DFT results

With PBEsol, we obtain for PbTi2SiO8 (P3m1) a calculated band-gap energy of 1.63 eV.
Calculations on AlInP<sub>2</sub> (Cm) with HSE06@PBE yield a calculated band-gap energy of 2.34 eV. When Al0.5In0.5P (alloy, F-43m) is measured, the smallest direct gap is 2.69 eV (film, 5 K).
With r2SCAN, we obtain for a two-dimensional structure of HfSe<sub>2</sub> (uniaxially strained in-plane by +2.4%, normal to a shortest lattice vector) an E<sub>vac</sub> − E<sub>CBM</sub> of 4.90 eV.
Calculations on CaZn<sub>2</sub> (P6/mmm) (under 3 GPa pressure) with PBEsol yield a lattice parameter along the a axis of 4.371 Å, a unit-cell parameter c of 3.550 Å, a calculated density of 4.830 g/cm^3, a nearest-neighbor distance averaged over all atoms of 2.711 Å and an avg. NN distance at the Ca site (14 neighbors) of 3.152 Å.
With PBEsol, we obtain for Ge<sub>2</sub>Ni<sub>2</sub>Pt<sub>4</sub>Si (Amm2) ((001) plane strained biaxially by -3%, remaining dimensions unchanged) a density of states N(E) averaged over approximately E<sub>F</sub> ± 0.2 eV of 0.218 states/eV per atom, a strain energy per atom of 38.23 meV atom⁻¹ and an average in-plane stress (tensile positive) of -15.73 GPa.
With PBEsol0, we obtain for layered hexagonal NSc (-2% strain applied along the [0001] axis) (remark: doubtful: it includes the strain energy of another functional's geometry) a strain energy per atom of 4.760 meV atom⁻¹.
Calculations on Ga<sub>3</sub>NSe<sub>3</sub> (P-62m) with PBE+D3(BJ) yield a volume per atom of 28.0 A^3/atom.
Calculations on ZrTiO4 (I-4m2) (+2% biaxial strain in the (001) plane) with HSE06 yield a calculated smallest direct gap of 3.790 eV. Measurements on unstrained ZrTiO4 (alloy, Pbcn) find a band gap of 3.65 eV (diffuse reflectance at room temperature).
Calculations on Mn3Si (Pm-3m) (on the lattice of Ni3Si) with PET-OMat-S (machine-learned potential) yield a Voigt–Reuss–Hill shear modulus of 56.15 GPa, a Hill Young's modulus E<sub>H</sub> of 158.4 GPa, a c<sub>11</sub> of 299.5 GPa, a c<sub>12</sub> of 293.4 GPa, a c<sub>44</sub> of 172.8 GPa and an isotropic Poisson ratio (VRH) of 0.411.
With PBE, we obtain for AuIn<sub>2</sub> (R3m) (+1.5% strain applied along the [0001] axis) a density of states N(E) averaged over approximately E<sub>F</sub> ± 0.2 eV of 0.437 states/eV per atom, an average Fermi velocity of 10.53 10⁵ m/s, a strain energy per atom of 0.483 meV atom⁻¹ and a σ (uniaxial, tension positive) of 0.212 GPa.
With LDA, we obtain for bismoclite (BiClO) a bulk modulus B<sub>0</sub> of 74 GPa. Experiment gives BiClO (P4/nmm) a bulk modulus of 54 GPa (nanostructure, high-pressure X-ray diffraction).
Calculations on CoRuSn<sub>4</sub> (P4/mmm) with PBEsol yield a volume per atom of 20.0 A^3/atom.